CoNi2Ga3 [P4/mmm, #123], at 6 GPa / AM05 / mean atomic volume 11 Å³ per atom
Sc3Te2S2 [C2/m, #12] / LDA / DOS within ~0.4 eV of E_F 0.329 states/eV per atom
La2PtTe [R-3m, #166] / HISS / K_0 62 GPa
CaZnAl4 [F-43m, #216] / PBEsol (remark: without LO-TO splitting) / top zone-centre optical mode 405 cm⁻¹
ordered W0.75Mo0.25 [Pm-3n, #223] / PBEsol / mean atomic volume 16 Å³ per atom
CrP2 [P6_3/mmc, #194] / r2SCAN / E_form -0.3 eV per atom
Ba2SrO3 [P-3m1, #164] / PBEsol / mean atomic volume 19 Å³ per atom
Ra2AuInO4 [P4/mmm, #123], +1.5% biaxial strain in the (110) plane / PET-MAD-S 1.6 (machine-learned potential) (remark: without LO-TO splitting) / top zone-centre optical mode 569 cm⁻¹
Ni6Zn2C [Fm-3m, #225] / HSEsol / calculated E_gap 0.0 eV
Sc2V2O7 [C2/m, #12] / HSE06 / calculated E_gap 1.3 eV
Mg2ZrO4 [Imma, #74] / r2SCAN / static k value 13
NiAlGe [F-43m, #216], at 8 GPa / PET-OMAD-S (machine-learned potential) / mean atomic volume 14 Å³ per atom
CdAlSbS [R3m, #160] / r2SCAN / CBM effective mass 0.16 m_0
Ti3AsN [P6_3/mmc, #194] / MS2 / E_form -1.0 eV per atom
Ca2Co4B4ON [Cmmm, #65] / HSE06 / mean atomic volume 10 Å³ per atom
Sc6WO12 [R-3, #148] / SCAN+rVV10 / calculated E_gap 3.6 eV
SrLi2PtPb [I4mm, #107] / r2SCAN+SOC / E_form -0.5 eV per atom
LaCoNiAs2 [I-4m2, #119], -1% uniaxial strain along [001] / MACE-MPA-0 (machine-learned potential) / mean atomic volume 17 Å³ per atom
CuSiO3 [Pmma, #51], +3% uniaxial strain along [010] / r2SCAN+D3(BJ) (remark: not the ground state; doubtful) / a-axis length 8.658 angstrom / unit cell dimension c 4.518 angstrom; vs expt.: CuSiO3 (orthorhombic, CuGeO3 type, Pmma): a = 8.774, b = 2.833, c = 4.636 Å (powder, standard setting, X-ray diffraction, on the paper's own axes)
InB3Sb2As2 [R3m, #160] / PET-OMAD-S (machine-learned potential) (remark: without LO-TO splitting) / top zone-centre optical mode 626 cm⁻¹
Zr4C3P [Pm-3m, #221] / LDA / polycrystalline P-wave velocity 7.944 km s⁻¹ / isotropic aggregate V_S 4.760 km s⁻¹ / θ_D from elastic constants 653.1 K
In4Al3As2P5 [R3m] / CAM-B3LYP / calculated minimum direct energy gap 3.911 eV
Ga2N [I4_1/amd, #141] / HSE06 / mean atomic volume 13 Å³ per atom
BaZnInGa2 [Imm2, #44] / PBEsol / polycrystalline P-wave velocity 3.744 km s⁻¹ / isotropic aggregate V_S 2.163 km s⁻¹ / θ_D from elastic constants 251.3 K